Simulation summary

At the r²SCAN+rVV10 level, KNaBi2 (P4/mmm) shows a volume of 30.8 Å³/atom. According to r²SCAN+D4, Li6NBr3 (Fm-3m) has a volume of 17.8 Å³/atom. In experiments on it, the volume is 17.59 Å³/atom (diffraction). At the r2SCAN level, CaC (Cmcm) shows a volume of 16.3 Å³/atom. At the PBEsol level, LiCa2PtN2 (Pmmm) shows a volume of 16.0 Å³/atom.